Calculated properties

With r2SCAN, we obtain for sainfeldite (Ca₅(HAsO₄)₂(AsO₄)₂·4H₂O) a mean atomic volume of 11.8 A^3/atom. Experiment gives it a volume of 11.96 Å³/atom (diffraction). Calculations on Sc2Cr4Zn3C3 in C2/c with r2SCAN yield a mean atomic volume of 12.5 A^3/atom. Calculations on CoAuSn₂ in P-3m1 with r2SCAN yield a mean atomic volume of 19.4 A^3/atom. With r2SCAN, we obtain for CdZnO2 in I-42d a mean atomic volume of 13.8 A^3/atom. Calculations on Y₅Ru₄Zn in P4/mmm with r2SCAN yield a mean atomic volume of 20.2 A^3/atom. Calculations on YTaIr in Imma with r2SCAN yield a mean atomic volume of 19.7 A^3/atom. Calculations on SrPbMo2O8 in I-4m2 with r2SCAN yield a mean atomic volume of 17.0 A^3/atom. With r²SCAN+rVV10, we obtain for SrGa2PaI8 in P2/m a mean atomic volume of 43.1 A^3/atom. With r²SCAN+U, we obtain for Na₂CoV₂O₄F₆·2H₂O in P2₁/c a mean atomic volume of 10.5 A^3/atom. With r2SCAN, we obtain for Cu₂PdGa in P4/mmm a mean atomic volume of 13.0 A^3/atom. Calculations on Ba4Nb2TeO12 in R3m with r2SCAN yield a mean atomic volume of 14.5 A^3/atom. With r²SCAN+U, we obtain for SrMnCr₂O₈ in P-3m1 a mean atomic volume of 14.9 A^3/atom. With r2SCAN, we obtain for ScMn₂Al₁₀ in Cmcm a mean atomic volume of 15.7 A^3/atom. With r²SCAN+rVV10, we obtain for Hg₂RhV₂S₆ in C2/m a mean atomic volume of 21.7 A^3/atom. With r2SCAN, we obtain for YZrP₂ in P4/mmm a mean atomic volume of 20.4 A^3/atom. With r2SCAN, we obtain for Sc3NiIr2 in P-3m1 a mean atomic volume of 16.3 A^3/atom. Calculations on Pd₄AuBi in C2/m with r2SCAN yield a mean atomic volume of 16.9 A^3/atom. With r2SCAN, we obtain for Y₄AuCSb in Cmcm a mean atomic volume of 24.9 A^3/atom. Calculations on Fe₂AlGe in Pm-3m with r2SCAN yield a mean atomic volume of 12.0 A^3/atom. With r2SCAN, we obtain for Co₅Ni₆Pt in Cmmm a mean atomic volume of 11.1 A^3/atom. Calculations on Ca₆PoSe₅ in C2/m with r²SCAN+rVV10 yield a mean atomic volume of 27.1 A^3/atom. Calculations on Fe₂TiTe₃ in P2₁/m with r²SCAN+rVV10 yield a mean atomic volume of 24.4 A^3/atom. Calculations on HfV₂Se₆ in C2/m with r²SCAN+rVV10 yield a mean atomic volume of 22.6 A^3/atom. With r²SCAN+rVV10, we obtain for Rb6H4Se in Cmcm a mean atomic volume of 29.9 A^3/atom. With r²SCAN+U, we obtain for Na3Fe2SnO6 in C2 a mean atomic volume of 11.2 A^3/atom. Calculations on Rb2Ag2NpTe4 in C2/m with r²SCAN+rVV10 yield a mean atomic volume of 33.0 A^3/atom. Calculations on Gd₃NSe₃ in Pnma with r2SCAN yield a mean atomic volume of 23.9 A^3/atom. With r2SCAN, we obtain for Ba₂Sr₆Ir in Fm-3m a mean atomic volume of 52.2 A^3/atom. With r²SCAN+rVV10, we obtain for CuSe₄S₂Br₂ in P-1 a mean atomic volume of 25.1 A^3/atom. Calculations on Sr₃Si₂B₆O₁₆ in P-1 with r2SCAN yield a mean atomic volume of 10.6 A^3/atom. Calculations on NaTiSnCl₆ in C2/c with r²SCAN+U+rVV10 yield a mean atomic volume of 25.4 A^3/atom. Calculations on Ac₆CdSi₂S₁₄ in P3 with r²SCAN+rVV10 yield a mean atomic volume of 25.3 A^3/atom.